Calculated properties

A neutral Cu interstitial in CaMgF4 (C2/c) (24-atom cell) was studied in HSE06 (remark: doubtful), where its calculated widest band gap in the vicinity of the Fermi level equals 2.397 eV.
wurtzite-derived Mg2PN3 was studied in r2SCAN0, where its calculated widest band gap in the vicinity of the Fermi level equals 6.291 eV and its calculated energy of the lowest unoccupied state relative to the highest occupied state equals 6.291 eV. As measured, it has a band gap of 5.0 eV (powder, diffuse reflectance).
Within DD-r2SCANH, Y2Sc4InN7 (Imm2, no. 44) is found to have a calculated widest band gap in the vicinity of the Fermi level of 1.481 eV and a calculated energy of the lowest unoccupied state relative to the highest occupied state of 1.481 eV.
wolframite InTaO4 (P2/c) was studied in HSEsol, where its calculated widest band gap in the vicinity of the Fermi level equals 5.380 eV and its calculated energy of the lowest unoccupied state relative to the highest occupied state equals 5.380 eV.
Within PBEsol0, an As dopant on a S site (As(S)) (site 3 of 3) in La3CuSiS7 (P6_3, no. 173) (1 in every 28 substituted) (remark: doubtful) is found to have a calculated widest band gap in the vicinity of the Fermi level of 1.737 eV.
A Pb dopant on a Si site (Pb(Si)) (next to 3 Ge and 1 Sn) in Sn5Ge4Si3 (P3m1, no. 156) (1 in every 9 substituted) was studied in B1WC (remark: doubtful), where its calculated widest band gap in the vicinity of the Fermi level equals 0.211 eV and its calculated energy of the lowest unoccupied state relative to the highest occupied state equals 0.211 eV.
alpha-gallium oxide was studied in HSE06, where its calculated widest band gap in the vicinity of the Fermi level equals 4.646 eV and its calculated energy of the lowest unoccupied state relative to the highest occupied state equals 4.646 eV. Experiment gives it a band gap of 5.1 eV (α, corundum).
A Zn dopant on an In site (Zn(In)) in AgInGeS4 (I-4, no. 82) (1 in every 5 substituted) was studied in HSE06, where its calculated widest band gap in the vicinity of the Fermi level equals 2.685 eV and its calculated energy of the lowest unoccupied state relative to the highest occupied state equals 0.000 eV.
Within r2SCAN+D4, In substituting for Zn (site 1 of 3) in Cd3Zn3STe5 (P1) (1 in 6) is found to have a calculated widest band gap in the vicinity of the Fermi level of 0.996 eV and a calculated energy of the lowest unoccupied state relative to the highest occupied state of 0.000 eV.
Within HSE06+D3(BJ), an Al dopant on a Si site (Al(Si)) in InSiS3 (P-31m, no. 162) (1 in every 6 substituted) is found to have a calculated widest band gap in the vicinity of the Fermi level of 0.958 eV, a calculated energy of the lowest unoccupied state relative to the highest occupied state of 0.958 eV, a net spin magnetic moment per cell of 1 μ_B and a maximum local spin moment of 0.149 μ_B.
Within DD-RSH-CAM, a Lu dopant on an Y site (Lu(Y)) (site 2 of 2) in h-yttrium indium oxide (1 in every 6 substituted) is found to have a calculated widest band gap in the vicinity of the Fermi level of 4.756 eV and a calculated energy of the lowest unoccupied state relative to the highest occupied state of 4.756 eV. When undoped YInO3 (P63cm) is measured, the band gap is 3.8 eV (powder, diffuse reflectance edge).
Within HSE06, a neutral C vacancy (site 3 of 3) in GaSi3C3N (Pm) (32-atom cell) is found to have a calculated widest band gap in the vicinity of the Fermi level of 1.621 eV and a calculated energy of the lowest unoccupied state relative to the highest occupied state of 1.536 eV.
Within HSE06, KCu2TaSe4 (Pm, no. 6) is found to have a calculated widest band gap in the vicinity of the Fermi level of 2.545 eV and a calculated energy of the lowest unoccupied state relative to the highest occupied state of 2.545 eV.
A neutral Br vacancy in Cs2KCrBr6 (Fm-3m) (30-atom cell) was studied in HSE06 (remark: doubtful), where its calculated widest band gap in the vicinity of the Fermi level equals 1.349 eV.
A neutral Cu interstitial (Cu(i)) in Bi2Se3 (bismuth selenide) (P-1, no. 2) (supercell of 30 atoms) was studied in HSE06, where its calculated widest band gap in the vicinity of the Fermi level equals 1.382 eV and its calculated energy of the lowest unoccupied state relative to the highest occupied state equals 0.000 eV. As measured, undoped Bi2Se3 (tetradymite, R-3m) has a band gap of 0.27 eV (298 K).
Within TASK, an As dopant on a S site (As(S)) (site 2 of 3) in ordered SiS1.5Se0.5 (Cm, no. 8) (1 in every 24 substituted) (remark: doubtful) is found to have a calculated widest band gap in the vicinity of the Fermi level of 1.988 eV.
Within HSEsol, a 2D slab of Bi2O2BrI is found to have a calculated widest band gap in the vicinity of the Fermi level of 2.182 eV and a calculated energy of the lowest unoccupied state relative to the highest occupied state of 2.182 eV.
Within HSE06, a neutral Te-on-Se antisite (Te(Se)) in KScSeTe (R3m, no. 160) (supercell of 28 atoms) is found to have a calculated widest band gap in the vicinity of the Fermi level of 1.657 eV and a calculated energy of the lowest unoccupied state relative to the highest occupied state of 1.657 eV.
Within r2SCAN, cristobalite-type germanium dioxide (P4_12_12, no. 92) is found to have a calculated widest band gap in the vicinity of the Fermi level of 4.080 eV and a calculated energy of the lowest unoccupied state relative to the highest occupied state of 4.080 eV. As measured, GeO2 (rutile, P42/mnm) has a band gap of 4.68 eV.
Within HSE06, a Fe dopant on an Ir site (Fe(Ir)) in ullmannite-type IrSbSe (1 in every 8 substituted) is found to have a calculated widest band gap in the vicinity of the Fermi level of 1.210 eV, a calculated energy of the lowest unoccupied state relative to the highest occupied state of 1.210 eV, a net spin magnetic moment per cell of 1 μ_B and a maximum local spin moment of 1.855 μ_B.
A neutral I vacancy (site 1 of 2) in NbOBrI2 (C2) (30-atom cell) was studied in r2SCAN+D3(BJ)-ATM, where its calculated widest band gap in the vicinity of the Fermi level equals 0.556 eV and its calculated energy of the lowest unoccupied state relative to the highest occupied state equals 0.542 eV.
Within PBE0, In2AlAsSb2 (P3m1) is found to have a calculated widest band gap in the vicinity of the Fermi level of 0.989 eV and a calculated energy of the lowest unoccupied state relative to the highest occupied state of 0.989 eV.
Within r2SCAN, a neutral Al interstitial (Al(i)) in CaAl2Se4 (Cccm, no. 66) (supercell of 28 atoms) is found to have a calculated widest band gap in the vicinity of the Fermi level of 1.728 eV and a calculated energy of the lowest unoccupied state relative to the highest occupied state of 0.000 eV.
Within HSE06, a Te dopant on a Cd site (Te(Cd)) in zinc-blende cadmium selenide (doped with 25% tellurium) is found to have a calculated widest band gap in the vicinity of the Fermi level of 1.286 eV and a calculated energy of the lowest unoccupied state relative to the highest occupied state of 1.286 eV. When undoped CdSe (sphalerite, F-43m) is measured, the band gap is 1.7 eV (300 K, direct).
Within HSE06, a neutral O interstitial in Cs2U2O7 (C2/m) (33-atom cell) is found to have a calculated widest band gap in the vicinity of the Fermi level of 3.199 eV and a calculated energy of the lowest unoccupied state relative to the highest occupied state of 3.199 eV.
Sb2Se3 (antimony selenide) (P2_1/m, no. 11) was studied in HSE06, where its calculated widest band gap in the vicinity of the Fermi level equals 0.526 eV and its calculated energy of the lowest unoccupied state relative to the highest occupied state equals 0.526 eV. As measured, Sb2Se3 (orthorhombic, Pnma) has a band gap of 1.2 eV.
Within HSE06, an I dopant on a Se site (I(Se)) (next to 3 Sn) in a sheet of Sn3TeSe8 (1 in every 24 substituted) is found to have a calculated widest band gap in the vicinity of the Fermi level of 0.777 eV and a calculated energy of the lowest unoccupied state relative to the highest occupied state of 0.000 eV.
A neutral O interstitial (O(i)) in TiAgF6 (P-1, no. 2) (supercell of 32 atoms) was studied in PBEsol (remark: doubtful: the moment doesn't fit the electron count, so bands are partly filled on this k-mesh), where its calculated widest band gap in the vicinity of the Fermi level equals 2.109 eV and its calculated energy of the lowest unoccupied state relative to the highest occupied state equals 0.000 eV.
Within LDA, Zr2TiNi4Sb4 (I-42m, no. 121) is found to have a calculated widest band gap in the vicinity of the Fermi level of 0.485 eV and a calculated energy of the lowest unoccupied state relative to the highest occupied state of 0.485 eV.
Within PBE0-1/3, a neutral Br vacancy in FrHClBr (Pm) (32-atom cell) is found to have a calculated widest band gap in the vicinity of the Fermi level of 4.741 eV, a calculated energy of the lowest unoccupied state relative to the highest occupied state of 4.741 eV, a net spin magnetic moment per cell of 1 μ_B and a maximum local spin moment of 0.306 μ_B.
post-titanite CaGe2O5 was studied in r2SCAN+rVV10, where its calculated widest band gap in the vicinity of the Fermi level equals 3.748 eV and its calculated energy of the lowest unoccupied state relative to the highest occupied state equals 3.748 eV.
An Ag dopant on an Au site (Ag(Au)) in Fr4AuBr3 (Cmmm, no. 65) (1 in every 4 substituted) was studied in r2SCAN, where its calculated widest band gap in the vicinity of the Fermi level equals 2.347 eV and its calculated energy of the lowest unoccupied state relative to the highest occupied state equals 2.347 eV.